Simulation summary

Calculations on BST 50/50 (BaSrTi₂O₆) [#107] (+1% uniaxial strain along [100]) with PBEsol yield a mean electron effective mass of 0.56 m_e.
Calculations on WMoS₂Se₂ [#187] with PBEsol yield a hole mass (harmonic mean over directions) of 0.746 m_e.
With Stillinger-Weber (force field), we obtain for Hg₄ZnSeTe₄ [#160] a volume of 31 Å³/atom.
With HSE06@PBE, we obtain for Zn4GeSiO8 [I-4] a theoretical band gap of 4.3 eV.
With HSE03, we obtain for a sheet of Ge2PBr (+1% biaxial strain in its plane) a theoretical band gap of 1.6 eV.
Calculations on hexagonal cadmium(II) selenide (-2.4% biaxial strain in the (0001) plane) with PBE yield a hole mass (harmonic mean over directions) of 0.169 m_e, an energy relative to the unstrained cell of 9.097 meV/atom and a mean in-plane stress, positive in tension of -1.931 GPa. As measured, unstrained CdSe (P63mc) has a hole mass of 0.6 m_e.
Calculations on zinc telluride (ZnTe) [#216] (+1% biaxial strain in the (001) plane) with PBEsol yield a volume of 28 Å³/atom. Measurements on unstrained ZnTe (F-43m) find a volume of 28.22 Å³/atom (diffraction).
Calculations on PbHgTe2 [R-3m] (at 1 GPa) with LAK yield a density of states within about 0.2 eV of the Fermi level of 0.313 states/eV per atom and a mean Fermi velocity of 6.367 10⁵ m/s.
With PBEsol, we obtain for VNbO4 [Cmmm] (-4.5% uniaxial strain along [100], other dimensions held) a mean distance to the nearest neighbour of 1.932 Å, a shortest distance from O to its first shell of neighbours of 1.908 Å and a longest distance from O to its first shell of neighbours of 2.008 Å.
With LAK, we obtain for In₃NPAs [#156] (+1.5% uniaxial strain along [0001]) a density of states within about 0.2 eV of the Fermi level of 0.106 states/eV per atom.
With PBEsol, we obtain for SrZrCo₄As₄ [#12] (no spin) a theoretical band gap of 0.0 eV.
Calculations on MgBi₂HfO₆ [#146] (on the lattice of MgBi2TiO6) with LDA (remark: doubtful) yield a hole mass (harmonic mean over directions) of 1.469 m_e.
Calculations on Ir₂Pd₂Si₃Ge [#6] with PET-OMat-S (machine-learned potential) yield a bulk modulus of 175 GPa.
With PET-OMat-S (machine-learned potential), we obtain for CsCl-type YMg a shear modulus (Hill average) of 21.87 GPa, a Young's modulus (Hill average) of 55.45 GPa, an elastic constant C11 of 51.40 GPa, an elastic constant C12 of 34.00 GPa, an elastic constant C44 of 39.80 GPa and a Poisson's ratio (Hill average) of 0.268. In the lab, it shows a shear modulus of 26.8 GPa (Voigt average from measured stiffnesses), a C11 of 53.3 GPa, a C12 of 36.4 GPa and a C44 of 39 GPa.
Calculations on W3MoSe12 [P4mm] with PET-MAD-S 1.6 (machine-learned potential) (remark: doubtful: it relaxed to a cell whose proportions differ from the given one's by over 8%) yield a lowest optical phonon at the zone centre (negative if imaginary) of -38.62 cm⁻¹.
Calculations on TiNb₂N₃ [#139] with r²SCAN (remark: doubtful: it includes the strain energy of another functional's geometry) yield a formation energy of -1.4 eV/atom.
Calculations on HgCd3S2Se2 [P3m1] (+1% biaxial strain in the (0001) plane) with Stillinger-Weber (force field) (remark: without LO-TO splitting) yield a highest zone-center phonon frequency of 353 cm-1.
With PBE, we obtain for MgLiP [P-62m] (remark: without LO-TO splitting) a highest zone-center phonon frequency of 456 cm-1.
With PBE, we obtain for Dy₄VFe₃Sn₇ [#25] a formation energy of -0.3 eV/atom.
Calculations on Zn₂SeTe [#156] with PW91 (remark: without LO-TO splitting) yield a highest zone-center phonon frequency of 211 cm-1.
With PBE, we obtain for Ca₂CdCuS₄ [#123] a density of 3.804 g/cm³, a mean distance to the nearest neighbour of 2.755 Å, a lattice constant a of 5.517 Å, a lattice constant c of 5.511 Å and a mean distance from the Cu site to its 6 nearest neighbours of 2.758 Å.
Calculations on Ta3Si4C5Ge2 [Cm] with SCAN (remark: doubtful: it includes the strain energy of another functional's geometry) yield a formation energy of 0.2 eV/atom.
Calculations on CoNi [#74] with PBEsol yield a density of states within about 0.4 eV of the Fermi level of 1.187 states/eV per atom, a spin polarisation near the Fermi level of -67.90 %, a largest spin moment on one atom of 1.634 μB and an energy relative to the R-3m order of -0.512 meV/atom. As measured, CoNi (alloy, Fm-3m) has an ordered moment of 1.8 μB (for Co, neutron diffuse scattering).
With r²SCAN, we obtain for B₂AsN [#160] a volume of 10 Å³/atom.
With PBEsol, we obtain for W₂GeSi₃ [#65] (at 7.5 GPa) a longest distance from Si to its first shell of neighbours of 2.643 Å and a change in volume of -3.115 %.
With r²SCAN, we obtain for CoAl₇ [#47] a density of states within about 0.2 eV of the Fermi level of 0.326 states/eV per atom.
With PET-OMat-S (machine-learned potential), we obtain for ZrRu₂N₃ [#164] a volume of 10 Å³/atom.
Calculations on Ni5Ga3 [Cmmm] (+1% uniaxial strain along [001]) with r²SCAN yield a volume of 12 Å³/atom. In the lab, unstrained Ni5Ga3 (Cmmm) shows a volume of 11.92 Å³/atom (diffraction).
With r²SCAN, we obtain for Zr₂Pt₃Se₁₀ [#164] (remark: doubtful: it includes the strain energy of another functional's geometry) a formation energy of -0.9 eV/atom.
With vdW-DF-cx, we obtain for NiAg2Cu4 [I4mm] (at 8 GPa) a density of states within about 0.2 eV of the Fermi level of 0.332 states/eV per atom.
Calculations on Ge₄Si [#12] (-0.8% biaxial strain in the (100) plane) with PBE yield a volume of 23 Å³/atom.
Calculations on ZnCuO2 [P4/mmm] with MACE-MPA-0 (machine-learned potential) yield a lowest optical phonon at the zone centre (negative if imaginary) of 115.9 cm⁻¹.